Calculated properties

## Ag2CdSiS4 in Pmn21, Zn substituting for Cd, 1 in 4
DSH results
calculated largest spacing between adjacent energy levels near the Fermi level: 2.760 eV
calculated gap between the highest occupied and lowest unoccupied levels: 2.760 eV
observed: undoped Ag2CdSiS4 (Pmn21): band gap 2.56 eV (powder, diffuse reflectance)

## trigonal MgLaNi2Si2 in P-3m1, trigonal, (11-20)-oriented surface, film thickness 4.1 Å
DFT-r2SCAN results
electronic density of states near the Fermi level (within about 0.2 eV): 0.750 states/eV per atom

## D03-type V3Al, neutral vacant Al site (Va_Al), supercell of 32 atoms
SCAN+rVV10 results
remark: doubtful: the average over energy may be far from the value at the Fermi level itself, and can even change the other way
electronic density of states near the Fermi level (within about 0.4 eV): 1.056 states/eV per atom

## monoclinic SiO2 (silicon(IV) oxide) in C2, monoclinic, C-for-Si substitution (C_Si) (site 1 of 4), 12.5% C substitution
DFT-PBEsol results
average distance from the dopant site to its 4 nearest neighbors: 1.392 angstrom
per-atom volume change ΔV/V_0: -14.28 %

## monoclinic Sc2Ag3Ga2 in C2/m, monoclinic
DFT-HSE06 results
electronic density of states near the Fermi level (within about 0.4 eV): 0.439 states/eV per atom

## monoclinic Sc6AlN7 in C2/m, monoclinic
DFT-HSE06 results
formation energy from the elements: -1.9 eV/atom

## orthorhombic ordered Cd0.25Zn0.75Se0.5Te0.5 in Pmm2, orthorhombic, neutral vacant Cd site (Vac_Cd), supercell of 32 atoms
DFT-HSE06 results
remark: doubtful: the k-points may have missed a band edge, or a crossing of bands
calculated gap between the highest occupied and lowest unoccupied levels: 0.703 eV

## tetragonal LaZr2NbO8 in I-4, tetragonal, neutral interstitial Li (Li_i), pure-element reservoirs, 24-atom supercell
SevenNet-0 (machine-learned potential) results
defect formation energy: 0.1 eV

## trigonal V3WAl2C2 in P3m1, trigonal
DFT-PBEsol results
incompressibility: 193 GPa

## Sr2SiCN4 in C2/m, Sb substituting for Si, 1 in 4
PBEsol+D3 results
calculated largest spacing between adjacent energy levels near the Fermi level: 1.069 eV
calculated gap between the highest occupied and lowest unoccupied levels: 0.235 eV

## Hg6SSe2Te3 in P1
MS-B86bl results
calculated gap between the highest occupied and lowest unoccupied levels: 0.000 eV

## rhombohedral SrCa2Zn2Si2 in R-3m, rhombohedral, (11-20)-oriented surface, film thickness 6.3 Å
DFT-PBEsol results
electronic density of states near the Fermi level (within about 0.2 eV): 0.610 states/eV per atom